{"formula": "Fe", "sg": "Fm-3m", "case": "(111) surface, 15.7 Å film", "xc": "PBE", "remark": "doubtful", "theoretical band gap [eV]": 0.00, "experiment": "bulk Fe (Im-3m): band gap = 0 eV (a metal, no gap)"}
{"formula": "ordered ScAl₀.₅Ga₀.₅O₃", "sg": "Cm, monoclinic", "xc": "HSE06", "theoretical band gap [eV]": 4.54}
{"formula": "MgCu₂", "sg": "I4₁/amd, tetragonal", "xc": "r²SCAN+D3(BJ)", "theoretical band gap [eV]": 0.00, "experiment": "MgCu2 (Fd-3m): band gap = 0 eV (a metal, no gap)"}
{"formula": "ZnSiPAs", "sg": "Cc", "case": "(010) surface, 3.9 Å film", "xc": "AM05", "theoretical band gap [eV]": 1.30}
{"formula": "(110)-oriented anatase titania surface", "case": "6.7 Å film", "xc": "PBE", "theoretical band gap [eV]": 2.24, "experiment": "bulk TiO2 (anatase, I41/amd): band gap = 3.2 eV"}
{"formula": "brucite H2MgO2", "sg": "P-3m1", "xc": "PBE+D3(BJ)", "theoretical band gap [eV]": 4.53}
{"formula": "(010)-oriented SnSi₂Ge₃ surface", "sg": "Imm2, orthorhombic", "case": "12.1 Å film, hydrogen-capped", "xc": "HSEsol", "theoretical band gap [eV]": 1.14}
{"formula": "PdPtNi₂Ge₂Si₂", "sg": "Pm, monoclinic", "xc": "revTPSS", "theoretical band gap [eV]": 0.00}
{"formula": "ordered Sn₀.₇₅Ge₀.₂₅O", "sg": "P2₁, monoclinic", "case": "nanosheet, 2 layers", "xc": "PBE0@PBE", "theoretical band gap [eV]": 3.24}
{"formula": "BaPb₂Zn₃O₆", "sg": "C2, monoclinic", "xc": "PBEsol", "theoretical band gap [eV]": 2.16}
{"formula": "IrCuAl₂", "sg": "P6₃mc, hexagonal", "xc": "PBEsol", "theoretical band gap [eV]": 0.00}
{"formula": "Zn3STe2", "sg": "Cm", "case": "(010) surface, 18.9 Å film", "xc": "HSE06@PBE", "theoretical band gap [eV]": 1.92}
{"formula": "Sb2S3", "sg": "C2/m", "case": "sheet, 1 layer", "xc": "HSE06@PBE", "theoretical band gap [eV]": 1.94, "experiment": "bulk Sb2S3 (orthorhombic, Pnma): band gap = 1.7 eV (300 K)"}
{"formula": "yttrium orthoniobate (YNbO₄)", "sg": "P2/c, monoclinic", "xc": "HSE06@PBE", "theoretical band gap [eV]": 5.42, "experiment": "YNbO4 (C2/c): band gap = 4.4 eV (transmittance)"}
{"formula": "chalcopyrite silver gallium diselenide", "xc": "HSE06@PBE", "theoretical band gap [eV]": 1.27, "experiment": "band gap = 1.82 eV (chalcopyrite)"}
{"formula": "Ga3Te2Se", "sg": "Cm", "case": "sheet, 2 layers", "xc": "PBE+D3(BJ)", "theoretical band gap [eV]": 1.30, "experiment": "Ga3Te2Se (alloy, C2/m): band gap = 1.78 eV (nanostructure, room-temperature photoluminescence)"}